Computed values

Task: estimate the PBE+U result for Tl2Cr4O9 (P-3c1).
Answer: lattice parameter a 5.341 Å and unit-cell parameter c 14.29 Å

Experimentally, CaMgSi (Pnma) has a = 7.482, b = 4.432, c = 8.313 Å (on the paper's own axes).
Task: estimate the DFT-PBE result for orthorhombic CaMgSi (Pnma) (uniaxially strained by +0.8% along [001]).
Answer: lattice parameter a 7.455 Å, b-axis length 4.432 Å, unit-cell parameter c 8.362 Å, theoretical density 2.223 g/cc, mean distance to the closest neighbouring atom 2.867 Å and shortest center-to-vertex distance in the Si coordination polyhedron 2.749 Å

In experiments on Cs2ReCl6 (Fm-3m), a = 10.258 Å (290 K, powder X-ray diffraction).
Task: estimate the DFT-PBE result for cubic Cs$_{2}$ReCl$_{6}$ (Fm-3m).
Answer: lattice parameter a 10.56 Å, theoretical density 3.749 g/cc and mean distance to the closest neighbouring atom 2.682 Å

Q: What does PBE+U give for monoclinic Ni$_{4}$Pb$_{2}$O$_{9}$F$_{2}$ (C2/m)?
A: The lattice parameter a is 14.43 Å, the b-axis length is 3.836 Å, the unit-cell parameter c is 10.18 Å and the β (conventional cell) is 134.4 degrees.

Task: estimate the DFT (r2SCAN) result for monoclinic In$_{2}$GaAs$_{2}$Sb (Cm) (+0.8% (100) biaxial strain).
Answer: lattice parameter a 14.30 Å, b-axis length 4.346 Å, unit-cell parameter c 6.166 Å, theoretical density 5.472 g/cc, mean distance to the closest neighbouring atom 2.574 Å and shortest center-to-vertex distance in the As coordination polyhedron 2.462 Å

Task: estimate the rev-vdW-DF2 result for monoclinic CuSn$_{2}$GeO$_{4}$ (Cm) (P = 2 GPa).
Answer: lattice parameter a 4.835 Å, b-axis length 4.493 Å, unit-cell parameter c 10.72 Å, theoretical density 6.355 g/cc, mean distance to the closest neighbouring atom 2.026 Å and Cu-site bond length averaged over the 2 nearest neighbours 2.033 Å

Task: estimate the DFT-PBE result for trigonal B$_{2}$NP (P3m1) (-1% (11-20) biaxial strain).
Answer: lattice parameter a 2.878 Å, unit-cell parameter c 4.822 Å, theoretical density 3.176 g/cc, mean distance to the closest neighbouring atom 1.683 Å, shortest center-to-vertex distance in the P coordination polyhedron 1.841 Å and longest P–X distance (X = first-shell neighbor) 1.958 Å

Task: estimate the DFT-PBEsol result for orthorhombic WSiC$_{2}$ (Pmn2$_{1}$) (+0.75% (010) biaxial strain).
Answer: lattice parameter a 3.107 Å, b-axis length 6.590 Å, unit-cell parameter c 4.523 Å, theoretical density 8.462 g/cc, mean distance to the closest neighbouring atom 1.916 Å and shortest center-to-vertex distance in the C coordination polyhedron 1.884 Å

Task: estimate the DFT-PBEsol result for rhombohedral In$_{2}$CoNiBi$_{2}$ (R3m).
Answer: lattice parameter a 4.430 Å, unit-cell parameter c 22.23 Å, theoretical density 10.09 g/cc, mean distance to the closest neighbouring atom 2.667 Å, shortest center-to-vertex distance in the Ni coordination polyhedron 2.658 Å and longest Ni–X distance (X = first-shell neighbor) 2.932 Å

Task: estimate the DFT (LDA) result for Pt3Pd4NiSi8 (Pm) (-1.5% uniaxial strain along [100]).
Answer: lattice parameter a 5.410 Å, b-axis length 3.515 Å, unit-cell parameter c 11.87 Å, theoretical density 9.522 g/cc, mean distance to the closest neighbouring atom 2.380 Å and shortest center-to-vertex distance in the Pt coordination polyhedron 2.355 Å

Q: What does DFT-PBE give for MnRu3Sn6 (P-4c2)?
A: The lattice parameter a is 6.268 Å and the unit-cell parameter c is 9.948 Å.

Q: What does DFT-PBE give for trigonal Ga$_{2}$AlNAs$_{2}$ (P3m1) (+0.75% (0001) biaxial strain)?
A: The lattice parameter a is 3.833 Å, the unit-cell parameter c is 9.265 Å, the theoretical density is 4.653 g/cc, the mean distance to the closest neighbouring atom is 2.213 Å, the shortest center-to-vertex distance in the As coordination polyhedron is 2.407 Å and the longest As–X distance (X = first-shell neighbor) is 2.476 Å.

Task: estimate the DFT-PBE result for rhombohedral Nb$_{3}$V$_{3}$As$_{2}$ (R32) (uniaxially strained by -0.8% along [11-20]).
Answer: lattice parameter a 7.009 Å, unit-cell parameter c 8.591 Å, theoretical density 7.965 g/cc, mean distance to the closest neighbouring atom 2.535 Å, shortest center-to-vertex distance in the As coordination polyhedron 2.719 Å and longest As–X distance (X = first-shell neighbor) 2.813 Å

Task: estimate the DFT-PBEsol result for cubic LaO$_{2}$ (Fm-3m) (P = 4 GPa).
Answer: lattice parameter a 5.621 Å, theoretical density 6.390 g/cc, mean distance to the closest neighbouring atom 2.434 Å and La-site bond length averaged over the 8 nearest neighbours 2.434 Å

Task: estimate the DFT-PBEsol result for trigonal CoCuAl (P3m1).
Answer: lattice parameter a 2.630 Å, unit-cell parameter c 5.991 Å, theoretical density 6.915 g/cc and mean distance to the closest neighbouring atom 2.460 Å

Measurements on BiSe (P-3m1) find a = 5.99 Å (298 K) and a density of 8.31 g/cm³ (nevskite, from X-ray cell).
Task: estimate the PBE+D3(BJ) result for nevskite (BiSe) (P-3m1).
Answer: lattice parameter a 4.221 Å, unit-cell parameter c 22.64 Å, theoretical density 8.211 g/cc, mean distance to the closest neighbouring atom 2.935 Å and shortest Bi nearest-neighbor distance 2.871 Å

In experiments on unstrained GeSe2 (amorphous), the density is 4.16 g/cm³ (293 K).
Task: estimate the DFT-PBE result for GeSe2 (Fdd2) (+0.75% biaxial strain in the (001) plane).
Answer: lattice parameter a 11.85 Å, b-axis length 24.33 Å, unit-cell parameter c 8.463 Å, theoretical density 3.768 g/cc, mean distance to the closest neighbouring atom 2.398 Å and shortest center-to-vertex distance in the Ge coordination polyhedron 2.396 Å

As measured, V2O5 (rhombic, Pmmn) has a density of 3.357 g/cm³ (291 K).
Task: estimate the DFT-PBEsol result for tetragonal V$_{2}$O$_{5}$ (I4/mmm).
Answer: lattice parameter a 4.923 Å, unit-cell parameter c 8.730 Å, theoretical density 2.854 g/cc and mean distance to the closest neighbouring atom 1.772 Å

Q: What does DFT-PBE give for monoclinic ordered Sn$_{0.5}$Si$_{0.5}$O$_{2}$ (P2)?
A: The lattice parameter a is 5.853 Å, the b-axis length is 5.144 Å, the unit-cell parameter c is 9.484 Å, the theoretical density is 3.679 g/cc, the mean distance to the closest neighbouring atom is 1.724 Å and the β (conventional cell) is 91.58 degrees.

Task: estimate the DFT-PBEsol result for InAl2N3 (P3m1) (-2% uniaxial strain along [1-100]).
Answer: lattice parameter a 3.201 Å, unit-cell parameter c 15.95 Å, theoretical density 4.883 g/cc, mean distance to the closest neighbouring atom 1.935 Å, shortest center-to-vertex distance in the Al coordination polyhedron 1.872 Å and longest Al–X distance (X = first-shell neighbor) 1.951 Å

When unstrained Te (hexagonal-rhombohedral, P3121) is measured, the density is 6.24 g/cm³ (293 K). When unstrained Te (α (γSe type), P3121) is measured, a = 4.457, c = 5.926 Å (298 K).
Task: estimate the PBE+D3(BJ) result for trigonal Te (P3$_{1}$21) (uniaxially strained by -2% along [11-20]).
Answer: lattice parameter a 4.304 Å, unit-cell parameter c 6.010 Å, theoretical density 6.677 g/cc, mean distance to the closest neighbouring atom 2.919 Å, shortest center-to-vertex distance in the Te coordination polyhedron 2.917 Å and longest Te–X distance (X = first-shell neighbor) 2.922 Å

In the lab, CsBr (Pm-3m) shows a = 4.29 Å (cubic CsCl type, quoted experimental value) and a density of 4.49 g/cm³.
Q: What does DFT (r2SCAN) give for B2 CsBr?
A: The lattice parameter a is 4.325 Å, the theoretical density is 4.367 g/cc, the mean distance to the closest neighbouring atom is 3.746 Å, the shortest center-to-vertex distance in the Br coordination polyhedron is 3.746 Å and the longest Br–X distance (X = first-shell neighbor) is 3.746 Å.

Q: What does DFT-PBEsol give for rhombohedral ordered Ga$_{0.5}$Al$_{1.5}$O$_{3}$ (R3) (uniaxially strained by +2% along [11-20])?
A: The lattice parameter a is 4.835 Å, the unit-cell parameter c is 13.07 Å, the theoretical density is 4.585 g/cc, the mean distance to the closest neighbouring atom is 1.875 Å, the shortest center-to-vertex distance in the Ga coordination polyhedron is 1.909 Å and the longest Ga–X distance (X = first-shell neighbor) is 2.124 Å.

Q: What does DFT-PBEsol give for cubic CdAl (Fd-3m)?
A: The lattice parameter a is 6.809 Å, the theoretical density is 5.865 g/cc, the mean distance to the closest neighbouring atom is 2.949 Å and the shortest Cd nearest-neighbor distance is 2.949 Å.